Simulation summary

Formula, Symmetry, Case, Method, Remark, Result, expt.
Nb5Be2Si, I4/mcm, -, PBEsol, -, enthalpy of formation -0.3 eV atom⁻¹, -
CaNd3Te4, R-3m, -, r2SCAN, -, smallest eigenvalue of the plasma frequency tensor 2.27 eV; ratio of the second-largest to the largest principal plasma energy 1; flat-surface solar absorptance 49 %; daylight transmittance at a film thickness of 200 nm 12 %; Q_LSP (−ε′/ε″) at 555 nm 0.00; reflectance R at λ = 555 nm 7 %, -
RbSn3Sb3, Pnma, "temperature: 900, bands: hse06, carriers: electrons, doping: 19", "strained cells' levels (r²SCAN, without spin-orbit coupling)", -, electron deformation potential 1.9 eV, -
RaSi4O9, P321, -, HSE06, -, enthalpy of formation -2.9 eV atom⁻¹, -
ZnGaAlSiN4, I-4, -, HSE06, -, V/N 11 Å³ per atom, -
In4Al4SnSiTe8, P-4, -, r²SCAN+rVV10, -, V/N 33 Å³ per atom, -
H3PO2, C2, -, r²SCAN+rVV10, -, V/N 11 Å³ per atom, -
KBa3Ti2Ta2O12, P-4m2, -, r2SCAN, -, enthalpy of formation -3.3 eV atom⁻¹, -
YHS, P-6m2, -, HSE06, -, theoretical VBM–CBM gap 2.5 eV, -
InAlSb2, I-42d, -, HSE06, -, "theoretical smallest direct band-gap energy E_g,dir 1.33 eV", -
Nd4Zn12PbSnGe4, Pmm2, -, "r²SCAN, at 300 K with vibrations", -, V(300 K) from r2SCAN with phonon contributions 20.05 Å³ per atom, -
LiSc2O3, I4/mmm, -, r2SCAN, -, mass density 3.91 g/cc; energy relative to the most stable decomposition products 57 meV atom⁻¹; E_coh per atom 6.21 eV atom⁻¹; electronic DOS g(E_F) 0.22 per eV per atom, -
Ge3Se2I2, R-3m, -, r²SCAN+rVV10, -, enthalpy of formation -0.2 eV atom⁻¹, -
(001) Cs4Ta2S11 surface, Pca21, a different cut, r²SCAN+rVV10, may be polar, surface energy per unit area 0.4 J m⁻², -
Ba6NiHf5O18, R-3m, -, r²SCAN+rVV10, -, theoretical VBM–CBM gap 1.9 eV, -
wurtz-stannite Li2CdSnS4, -, spin-unpolarized, r²SCAN+rVV10, -, enthalpy of formation -1.0 eV atom⁻¹, -
BaSrCu4O4, I-4m2, -, r²SCAN+U, -, theoretical VBM–CBM gap 2.5 eV, -
SrGe2, I41/amd, (112) surface, r2SCAN, -, work function Φ 3.6 eV, -
LiMgMn2GeAs, P4mm, -, r²SCAN+DMFT at 600 K with no U on the anions and a fixed double counting, -, "DMFT-calculated visible light transmission (VLT) through a 10 nm metal layer 36 %; energy gap of the paramagnetic phase in the DMFT optical-response calculation 0.0 eV; DMFT optical conductivity integrated up to 0.5 eV, normalized to the band-structure value 76 %; α(5000 nm) from DMFT 15.0 per μm; 5000 nm optical reflectivity within DMFT 70 %; flat-surface solar absorptivity calculated by DMFT 54 %", -
ZnHfF6, R-3, -, r2SCAN, -, enthalpy of formation -3.5 eV atom⁻¹, -
GaCl, Fm-3m, -, HSE06, -, "theoretical smallest direct band-gap energy E_g,dir 2.29 eV", -
NiGeO3, R-3, -, r2SCAN, -, net magnetic moment μ 0.0 μ_B/atom, -
Zr2Co6B, Fm-3m, -, r2SCAN, -, largest atomic magnetic moment 0.71 Bohr magnetons; magnetisation μ_0M 0.31 T; modulus of the electron spin polarization P(E_F) 85 %; energetic preference for ferromagnetism over the lowest-lying alternative ordering 17 meV per magnetic atom, -
monoclinic ZnWO4, -, -, r²SCANh, -, theoretical VBM–CBM gap 4.2 eV, -
BaSrGaTaO6, F-43m, -, PBE0, -, net magnetic moment μ 0.0 μ_B/atom, -
(103) orthorhombic GeS surface, -, -, r²SCAN+D4, -, surface energy per unit area 0.3 J m⁻², -
NbBO4, I41/amd, temperature: 300, r2SCAN, -, "lattice thermal conductivity along the c axis at 300 K (BTE, r2SCAN) 46.20 W/(m·K)", -
BiRhS, P213, temperature: 300, r²SCAN+rVV10, -, "lattice thermal conductivity along the most conductive direction at 300 K (BTE, r2SCAN) 29.63 W/(m·K); directionally averaged lattice thermal conductivity κ_l at 300 K for a monoisotopic composition (Peierls–Boltzmann equation, r2SCAN) 29.67 W/(m·K); relative weight of four-phonon processes in the scattering of heat-conducting phonons at 300 K (r2SCAN Boltzmann transport) 6.0 %; phonon mean-free-path at a normalised accumulated thermal conductivity of 0.5 at 300 K (Peierls–Boltzmann equation, r²SCAN) 460.0 nm; κ_L along a at 300 K (BTE, r2SCAN) 29.63 W/(m·K); phonon thermal conductivity along b at 300 K from r²SCAN Boltzmann transport calculations 29.63 W/(m·K)", -
BaCaSiO3(CN2), Cc, -, PBE0, -, enthalpy of formation -2.1 eV atom⁻¹, -
YZr3Ni5Sb5, P1, -, "r²SCAN with independent particles and HSE06's gap, at long wavelengths", -, long-wavelength birefringence in the independent-particle approximation 0.032; independent-particle refractive index in the long-wavelength limit 4.07, -
TiAuGa, F-43m, -, HSE06, -, theoretical VBM–CBM gap 1.0 eV, -
rutile GeO2, P42/mnm, -, first-order quasi-harmonic phonons in HSE06 (with r²SCAN's k-mesh correction), -, quasi-harmonic atomic volume at 300 K (HSE06) 9.36 Å³ per atom; fraction of the positive contribution to thermal expansion canceled by modes with negative Grüneisen parameters at 300 K (HSE06) 0.00 %; HSE06 a-axis CTE at 300 K 6.9 ppm/°C; thermal expansion coefficient along the b axis at 300 K (HSE06) 6.9 ppm/°C; thermal expansion coefficient along the c axis at 300 K (HSE06) 1.7 ppm/°C; lowest eigenvalue of the HSE06 thermal expansion tensor α_ij at T = 300 K 1.7 ppm/°C, "volume = 9.22 Å³/atom (diffraction), linear thermal expansion coefficient = 7.01 10⁻⁶/K (tetragonal, in the basal plane, 300 K), linear thermal expansion coefficient = 1.61 10⁻⁶/K (tetragonal, along c, 300 K)"